First-principles data

With DFT (PBEsol), we obtain for GaLiCs2HF5 (Cm) a polycrystalline transverse sound velocity of 1.532 km/s and a θ_D^el of 199.4 K. With DFT-LDA, we obtain for the (110) surface of chalcopyrite CuGaSe2 (I-42d) (5.9 Å film) (remark: doubtful: it includes the strain energy of another functional's geometry) a surface energy σ of 0.55 J m-2. Calculations on Al3Ga2As5 (Cm) with r2SCAN meta-GGA yield a lattice constant a of 6.950 angstrom, a length of lattice vector b of 4.013 angstrom and a unit-cell parameter c of 16.53 angstrom. Calculations on Y10GdLa (Cm) with SevenNet-0 (machine-learned potential) yield a shear modulus (VRH average) of 5.02 GPa, a VRH Young's modulus of 14.41 GPa, an ω_max(Γ) of the simulation cell of 109.9 cm^-1, an enthalpy of mixing ΔH_mix from the Amm2 end members GdY5 and LaY5 of 0.220 meV per atom, a Poisson's ratio from the Hill-averaged bulk and shear moduli of 0.433 and a polycrystalline P-wave velocity of 2.935 km/s. Calculations on the EuGe2-type CaSi2(11-20) surface (thickness t = 7.8 Å) with DFT (PBEsol) yield an average distance from each atom to its closest neighbor of 2.622 angstrom, a slab thickness between the outermost nuclei of 6.301 angstrom and a minimum interatomic distance of 2.306 angstrom. With revPBE, we obtain for Al on the Ge site in Ge3Si3N8 (P-6) (1-in-6 replacement) (remark: doubtful: it includes the strain energy of another functional's geometry) an energy of substitution of -1.77 eV. With r2SCAN meta-GGA, we obtain for a neutral Ti vacancy (10-fold site) in ZrTi3Si8 (C222) (36-atom cell, from the pure elements) (remark: doubtful: it includes the strain energy of another functional's geometry) a formation energy E_f of 4.07 eV. Calculations on a sheet of Hf3Zr2S9Se (Cm) (2 layers) with DFT-LDA yield a calculated min. direct gap of 0.891 eV. Calculations on the BiIn(1 1 0) surface (F-43m) (thickness t = 4.8 Å) with DFT (PBE) yield an average distance from each atom to its closest neighbor of 2.931 angstrom, a slab thickness between the outermost nuclei of 3.116 angstrom and a minimum interatomic distance of 2.931 angstrom. With revPBE, we obtain for the BiSb3Se2Te4(0 1 0) surface (Cm) (thickness t = 8.4 Å) (remark: doubtful: it includes the strain energy of another functional's geometry) a surface energy σ of 0.13 J m-2. With r2SCAN meta-GGA, we obtain for Ce on the Si site (6-fold site) in Si3N4 (I4_1/amd) (1-in-12 replacement) a lattice constant a of 5.632 angstrom, a unit-cell parameter c of 7.889 angstrom, an average bond length at the dopant site (6 nearest neighbors) of 2.192 angstrom and a relative change in mean atomic volume of 8.276 %. Calculations on the NiCo2Si6(10-10) surface (P-3m1) (thickness t = 13.2 Å) with DFT (PBE) yield an average DOS within approximately ±0.2 eV of the Fermi level of 0.382 states/eV per atom. Calculations on the (11-20) surface of MgZnO2 (P-6m2) (3.5 Å film) with HSE06@PBE yield a calculated bandgap energy of 3.13 eV. Experimentally, MgZnO2 (alloy, P63mc) has a band gap of 4.5 eV (film). With DFT (PBE), we obtain for the beta-Ge3N4(0001) surface (P6_3/m) (thickness t = 7.7 Å) an ionization energy of 5.93 eV. Calculations on Hf3Sn3S6TeSe5 (P31m) with DFT (PBE) (remark: doubtful: it includes the strain energy of another functional's geometry) yield an enthalpy of mixing ΔH_mix from the P3m1 end members SnHfS2Se2 and SnHfS2Te2 of 5.871 meV per atom. With DFT-LDA, we obtain for SnVS3Se (Cm) an average DOS within approximately ±0.2 eV of the Fermi level of 0.516 states/eV per atom, a DOS spin polarization near E_F of 38.52 % and a largest atomic spin magnetic moment of 0.805 μ_B. With DFT (PBEsol), we obtain for a neutral Sn vacancy defect in SnGe2 (P-3m1) (calculated in a cell of 24 atoms) an average outward displacement of the defect's nearest neighbors of -0.521 angstrom and a maximum host-atom displacement Δr_max of 0.554 angstrom. With DFT-LDA, we obtain for the Al6P4SbAs(0 1 0) surface (Cm) (thickness t = 17.9 Å) an electron affinity χ of 4.59 eV. With rev-vdW-DF2, we obtain for FeOCl (Pmmn) (remark: not the ground state) a formation energy per atom of -1.06 eV/atom. Experiment gives FeOCl (Pmmn) a formation enthalpy of -407.1 kJ/mol (298 K). With DFT (PBEsol), we obtain for Hf on the Ta site in Al2TaTi (Pmmm) (1-in-8 replacement) an average DOS within approximately ±0.4 eV of the Fermi level of 0.665 states/eV per atom. Calculations on Ti5Ge3 (P63/mcm) with RPBE yield an average DOS within approximately ±0.4 eV of the Fermi level of 0.712 states/eV per atom. Calculations on SnHfCdZnO6 (R3) with DFT (PBE) (remark: doubtful: it includes the strain energy of another functional's geometry) yield an enthalpy of mixing ΔH_mix from the R3 end members Zn2HfSnO6 and Cd2HfSnO6 of 14.30 meV per atom. With HSE06@PBE, we obtain for a neutral Zn vacancy (4-fold site) in Zn2Sn3O8 (P63mc) (26-atom cell) a calculated maximum bandgap in the neighbourhood of the Fermi energy of 1.950 eV, a calculated energy of the lowest unoccupied state relative to the highest occupied state of 1.185 eV, a total magnetization of the cell of 2 μ_B and a largest atomic spin magnetic moment of 0.260 μ_B. Calculations on ilmenite SnMgO3 with HSE06@PBE yield a calculated bandgap energy of 4.62 eV. Experiment gives SnMgO3 (phase not stated) an optical gap of 3.38 eV (film, direct allowed, spray-deposited from 1:1 Mg:Sn solution, annealed at 500 C, Tauc plot).